rVV10 run on orthorhombic C2Cl6Br5SeTa (Cmc21) finished: volume per atom = 28.6 A^3/atom
EAM (force field) run on monoclinic Ni5PtCoPd3 (Pm), +1.5% (001) biaxial strain finished: volume per atom = 12.7 A^3/atom
r2SCAN meta-GGA run on cubic titanous fluoride finished: volume per atom = 15.0 A^3/atom [observed: TiF3 (R-3c): volume 14.53 Å³/atom (diffraction)]
rev-vdW-DF2 run on In2ZrSe3 (P21/m) finished: volume per atom = 27.2 A^3/atom
DFT (PBEsol) run on TiNi4In3 (I4/mmm) finished: volume per atom = 14.3 A^3/atom
SevenNet-l3i5 (machine-learned potential) run on tetragonal Cd2OSe (P4/nmm) finished: volume per atom = 19.7 A^3/atom
r2SCAN meta-GGA run on orthorhombic CdGe2ZnO4 (Cmmm) finished: volume per atom = 12.3 A^3/atom
mBEEF run on SiGe3 (P-4m2) finished: volume per atom = 21.8 A^3/atom